Formula, Symmetry, Case, Theory, Remark, Result, observed
Sc5Co4Sn, #123, -, r2SCAN, doubtful: it relaxed to a cell whose proportions differ from the given one's by over 8%, mean atomic volume 17.0 Å^3/atom, -
Mg4Te3S, #8, -, PBEsol, -, hole effective mass (harmonic mean over directions) 0.495 m0; Hill-averaged shear modulus G_H 12.05 GPa; Hill-averaged Young's modulus 32.78 GPa; highest Γ-point phonon frequency of the simulation cell 308.8 1/cm; excess enthalpy over a mechanical mixture of P63mc MgTe and P63mc MgS 35.69 meV/atom; ν (Hill average) 0.360, -
Hg2SSe, #122, -, PBEsol, -, a-axis lattice constant 6.019 angstrom; unit-cell parameter c 12.02 angstrom; crystallographic density D_x 7.816 g/cm3; nearest-neighbor distance averaged over all atoms 2.580 angstrom; mean separation ⟨d⟩ between mercury and its 4 closest neighbors 2.606 angstrom, -
Sn2Ge2Si3, #8, "neutral Sn vacancy (VSn) (next to 3 Ge and 1 Sn), 42-atom cell, chemical potentials of the pure elements", r2SCAN+rVV10, doubtful: it includes the strain energy of another functional's geometry, defect formation energy 2.14 eV, -
CuAlF6, #148, -, r2SCAN, -, a-axis lattice constant 4.784 angstrom; unit-cell parameter c 12.80 angstrom; crystallographic density D_x 4.014 g/cm3; nearest-neighbor distance averaged over all atoms 1.818 angstrom; shortest nearest-neighbor distance 1.807 angstrom, -
Ta3VN4, P-6m2, "neutral V-on-Ta antisite (site 2 of 2), 32-atom cell, from the pure elements", HSE06, doubtful: it includes the strain energy of another functional's geometry, defect formation energy 0.18 eV, -
orthorhombic KNbO3, -, -, HISS, -, calculated maximum bandgap in the neighbourhood of the Fermi energy 4.114 eV; calculated E_gap (HOMO-LUMO) 4.114 eV, -
Hf3SnSSe7, #156, "neutral Se vacancy (VSe) (site 3 of 7), 36-atom supercell", EV93, "doubtful: the moment doesn't fit the electron count, so bands are partly filled on this k-mesh", total magnetic moment per cell 1.855 μB; largest local magnetic moment (spin contribution) 0.385 μB, -
BaMnPF, #129, -, PET-OMat-S (machine-learned potential), -, mean atomic volume 22.9 Å^3/atom, "volume 20.75 Å³/atom (293 K, diffraction)"
SiGeBi6O14, C2, -, MVS, -, density of electronic states g(E) within roughly 0.4 eV on either side of the Fermi level 0.258 states/eV per atom, -
2H-NbSe2, P63/mmc, "Mg substituting for Nb, 1 in 8", rev-vdW-DF2, doubtful: it includes the strain energy of another functional's geometry, energy of substitution 1.96 eV, -
Sr2MnO3F (100), #129, 5.7 Å thin film, PBEsol, not the ground state, magnetization M 0.57 Bohr magnetons per atom, -
CsK2Li3Se3O12, #44, -, r2SCAN+D3(BJ)-ATM, -, electron effective mass m* 0.62 m0, -
TlFeBr3 (010), #62, 5.7 Å thin film, HSE06, -, largest local magnetic moment (spin contribution) 3.692 μB, -
CrIr2Pd, R-3m, "(11-20) surface, 5.4 Å film", r2SCAN, -, nearest-neighbor distance averaged over all atoms 2.445 angstrom; height difference between the highest and lowest nuclei in the film 4.279 angstrom; shortest nearest-neighbor distance 2.241 angstrom, -
CaLa2ZrO6 (010), #14, 12.0 Å thin film, r2SCAN+D3(BJ)-ATM, -, IP 5.56 eV, -